formula & space group & case & theory & remark & result & experiment \\
\hline
rock-salt PbTe & Fm-3m & - & DFT-PBE & - & mean atomic volume 35 Å³/atom & volume 33.73 Å³/atom (diffraction) \\
PdP2 & C2/c & (001) surface, 5.0 Å film & DFT-PBE & - & work function 5.0 eV & - \\
GeCSi6 & Cm & (010) surface, 9.3 Å film & DFT-PBE & - & surface formation energy 1.2 J m⁻² & - \\
MoN$_{2}$Ta(10$\bar{1}$0) slab & P$\bar{3}$m1, no. 164 & 7.5 Å film & PBE+rVV10L & - & DOS near E$_{F}$ (about ±0.2 eV) 0.454 states/eV per atom & - \\
MgZnO2 & - & (110) film, about 8 Å thick ({100} on the underlying cubic axes) & HSE06@PBE & - & computed energy band gap 3.0 eV & - \\
SiO2 & I-4 & (110) surface, 12.5 Å film & AM05 & - & electron affinity (EA) 4.3 eV & SiO2 (phase not stated): electron affinity 0.9 eV \\
dhcp Ag(0001) slab & - & 11.8 Å film & DFT-PBE & - & DOS near E$_{F}$ (about ±0.2 eV) 0.284 states/eV per atom & - \\
BiSc2InN4 & P4/mmm & neutral N vacancy (next to 2 In and 4 Sc), 32-atom cell & DFT-PBEsol & - & average outward breathing displacement of the defect's nearest neighbours 0.047 angstrom; largest displacement magnitude among host-lattice atoms 0.261 angstrom & - \\
alpha-Fe & - & $\mathrm{Ni_{Fe}}$ defect, 12.5% Ni & DFT (LDA) & - & DOS near E$_{F}$ (about ±0.4 eV) 1.062 states/eV per atom; spin polarisation of the electronic states near the Fermi level -12.38 %; total spin magnetic moment of the cell 17.48 μ_B; maximum local spin moment 2.478 μ_B & - \\
Ba$_{2}$Sn(010) slab & Pnma, no. 62 & 11.1 Å film & hybrid DFT (HSE06) & - & ionization potential 2.5 eV & - \\
Cd$_{5}$La$_{2}$Mg$_{3}$ & Amm2, no. 38 & - & DFT-PBEsol & - & crystallographic density D$_{x}$ 6.044 g/cm3; ⟨d$_{NN}$⟩ 2.894 angstrom; a-axis length 6.408 angstrom; unit cell dimension b 6.957 angstrom; c 11.25 angstrom; average distance from Cd to its 5 nearest neighbors 2.825 angstrom & - \\
Ge$_{2}$Si$_{4}$Ta$_{2}$Ti & C222, no. 21 & - & SevenNet-l3i5 (machine-learned potential) & - & incompressibility 146 GPa & - \\
Li2TiF6 & P42/mnm & (001) surface, 4.5 Å film & DFT-PBE & - & electron affinity (EA) 3.8 eV & - \\
BaCuGaP$_{2}$ & I$\bar{4}$m2, no. 119 & - & DFT-PBEsol & - & a-axis length 3.904 angstrom; c 13.06 angstrom & - \\
N$_{3}$TaW$_{2}$ & P$\bar{6}$2c, no. 190 & - & DFT-PBEsol & doubtful: it includes the strain energy of another functional's geometry & formation energy per atom -0.7 eV per atom & - \\
BrMoP & P6$_{3}$mc, no. 186 & sheet, 4 layers & PET-MAD-S 1.6+D3(BJ) (machine-learned potential) & - & cleaving energy 0.6 J m⁻² & - \\